Calculated properties

1. BeVN2 (beryllium vanadium nitride) in P63/mmc: MACE-MPA-0 (machine-learned potential) B_0 249 GPa
2. ordered W0.5Mo0.5Te2, two-dimensional crystal, uniaxial strain of -2% parallel to the shortest primitive vector: DFT-PBEsol DOS(E_F) 0.248 states/eV per atom, strain energy E_s 2.621 meV atom⁻¹, uniaxial stress (tension positive) -1.064 N/m
3. KLaTiO4 (potassium lanthanum titanium oxide) in I4mm: HSEsol calculated E_g 3.44 eV; vs experiment: KLaTiO4 (P4/nmm): band gap 4.09 eV (powder)
4. BN, two-dimensional crystal: r2SCAN+D3(BJ) average in-plane Young's modulus of the sheet 290.5 N/m
5. Cs3CuO in P63/mmc, -0.5% uniaxial strain along [1-100]: hybrid DFT (HSE06) calculated smallest valence-to-conduction band gap at the same k-point 2.457 eV
6. ordered Sn0.5Ge0.5C in Cm, +1% biaxial strain parallel to (001): optB88-vdW directional harmonic mean hole mass ⟨1/m_h*⟩⁻¹ 0.368 m0
7. Pb2TiNbO6 in P4/mmm: DFT-PBEsol electronic density of states near the Fermi level (within about 0.2 eV) 0.242 states/eV per atom
8. Ga5YN6 (gallium yttrium nitride) in P3m1: DFT-PBE formation enthalpy -0.52 eV atom⁻¹
9. cubic perovskite LaAlO3: revPBE+D3(BJ) minimum optical phonon frequency ω_min at the Γ point (imaginary modes negative) 168.0 cm-1
10. CsGeClI2 in P4/mmm: rev-vdW-DF2 B_0 23 GPa
11. Fe4Co3Pd intermetallic in Im-3m: EAM (force field) volume per atom 11.8 Å3/atom
12. KYS2 (potassium yttrium sulfide) in R-3m, at 1 GPa: CHGNet 0.3.0+D3(BJ) (machine-learned potential) (remark: without LO-TO splitting) top zone-centre optical mode 237 cm-1